| crystal | space group | case | functional | remark | result | lab value |
|---|---|---|---|---|---|---|
| Ta2NbB6 | P-31m | Pb substituting for Ta, 1 in 6 | DFT-r2SCAN | - | substitution energy 8.14 eV | - |
| potassium uranate | Cmmm, #65 | Nb dopant on a U site (NbU), 25% Nb substitution | PBEsol+U | - | net spin moment of the cell 1 μB; largest spin moment on one atom 0.180 μB | - |
| ZrInSn2 | P4/mmm | (110) surface, 5.5 Å film | mBEEF | doubtful: it includes the strain energy of another functional's geometry | surface energy 0.68 J/m² | - |
| ordered ScP0.5As0.5 (11-20) surface | P6_3/mmc, #194 | t_film = 7.5 Å | DFT-r2SCAN | - | electron affinity 4.20 eV | - |
| Fe3 Ir8 (100) surface | C2/m, #12 | t_film = 8.1 Å | DFT-HSE06 | - | density of states within about 0.2 eV of the Fermi level 0.525 states/eV per atom; spin polarisation near the Fermi level -1.58 %; largest spin moment on one atom 3.605 μB | - |
| SrCoGe2 | R-3m | (11-20) surface, 4.0 Å film | DFT-r2SCAN | - | net magnetic moment 0.54 μB per atom | - |
| Bi1 Cu1 | - | Ge dopant on a Bi site (GeBi) (11-fold site) in a sheet, 1 out of 16 | DFT-r2SCAN | doubtful | work function 3.88 eV | - |
| Be2Hg8Se6Te3S | C2 | - | DFT-r2SCAN | - | theoretical band gap 0.00 eV | - |
| LaYSbO2 | I4mm | neutral La-on-Y antisite, 25-atom cell | MVS | - | density of states within about 0.4 eV of the Fermi level 0.159 states/eV per atom | - |
| GeSe | R-3m | sheet, 4 layers | MVS | - | electron affinity 3.82 eV | GeSe (Pnma): electron affinity 4.27 eV (ionisation energy less the band gap) |
| Co1 La1 Ni1 P2 (100) surface | I-4m2, #119 | t_film = 7.6 Å | BEEF-vdW | - | net magnetic moment 0.00 μB per atom | - |
| Bi2Sb2S3Se3 | Pmc21 | sheet, 2 layers | HISS | doubtful | electron affinity 4.30 eV | - |
| SrFeN2 | P21/c | - | DFT (LDA) | - | theoretical band gap 0.00 eV | - |
| Ga3 V2 | P-1, #2 | - | DFT-PBEsol | - | volume 14.3 Å³ per atom | - |
| Au5 Ga2 Zn2 | - | thin film exposing the (001) face, ~10 Å thick, indexed on the ordered crystal's axes, outermost Au replaced by Pt | DFT-HSE06 | - | theoretical band gap 0.00 eV | - |
| Ni3 Si4 Ti1 | Pm, #6 | neutral Ti vacancy defect (VTi), 32-atom supercell, referenced to the pure elements | optB88-vdW | doubtful: it includes the strain energy of another functional's geometry | formation energy 1.81 eV | - |
| Bi2 Ca2 Cd1 | Cmc2_1, #36 | - | r2SCAN+D3(BJ)-ATM+SOC | doubtful: the gap is so narrow that the bands may be crossed or inverted | theoretical smallest direct gap 0.065 eV | - |
| Ca1 Rh1 Sn2 | - | thin film exposing the (001) face, roughly 15 Å in thickness, outermost Sn sites occupied by Ga | DFT-HSE06 | - | theoretical band gap 0.00 eV | - |
| Y3RhNi | P21/m | (010) surface, 5.9 Å film | r2SCAN+rVV10 | - | work function 2.76 eV | - |
| S6 Sn3 Te2 Zr1 | Cm, #8 | P dopant on a S site (PS) (site 2 of 4), 1 out of 12 | r2SCAN+SOC | - | density of states within about 0.4 eV of the Fermi level 0.172 states/eV per atom | - |
| selenium monosulfide | P2_12_12_1, #19 | P dopant on a S site (PS) (site 2 of 2), 1 out of 16 | DD-r2SCANH | doubtful | theoretical widest gap near the Fermi level 1.336 eV | - |
| ScZr3Zn8 | P3m1 | Ta substituting for Zr (next to 12 Zn and 4 Zr), 1 in 9 | DFT-PBEsol | - | substitution energy 0.75 eV | - |
| Ba1 Fe2 O9 Sn1 Sr2 | P-3m1, #164 | - | DFT-PBEsol | - | shear modulus (Hill average) 86.12 GPa; Young's modulus (Hill average) 216.5 GPa; elastic constant C11 267.6 GPa; elastic constant C12 94.18 GPa; elastic constant C13 84.22 GPa; elastic constant C33 276.9 GPa | - |
| Pb5SnSe5S | Pm | - | DFT-PBEsol | - | theoretical band gap 0.00 eV | - |
| Mg2Pd | I4/mcm | - | mBEEF | doubtful | density of states within about 0.2 eV of the Fermi level 0.243 states/eV per atom | - |
| Au2 Bi1 In2 Sn1 (11-20) surface | R3m, #160 | t_film = 4.6 Å | PET-OMat-S (machine-learned potential) | - | surface energy 0.42 J/m² | - |
| Au2 Cd3 Se12 Te6 Zn13 | P1, #1 | well-separated dopants | N12 | doubtful: it includes the strain energy of another functional's geometry | interaction energy of the pair (negative for attraction) 0.010 eV | - |
| Ca2 Mg4 Zn1 (0001) surface | R-3m, #166 | t_film = 14.8 Å | DFT-PBEsol | - | density of states within about 0.2 eV of the Fermi level 0.727 states/eV per atom | - |
| Sc3InN4 | Pmmn | (001) surface, 12.7 Å film | r2SCAN+D3(BJ)-ATM+SOC | - | theoretical band gap 0.22 eV | - |
| Ga1 Rh3 Sc2 (10-10) surface | P-3m1, #164 | t_film = 3.8 Å | DFT-r2SCAN | - | surface energy 1.97 J/m² | - |
| B5 N3 P2 | Imm2, #44 | neutral B-on-P antisite defect (BP), supercell size: 70 atoms | HLE17 | - | theoretical widest gap near the Fermi level 0.958 eV; theoretical gap between filled and empty levels 0.958 eV | - |
| Rh3 V2 | Immm, #71 | - | DFT-PBEsol | - | volume 13.3 Å³ per atom | - |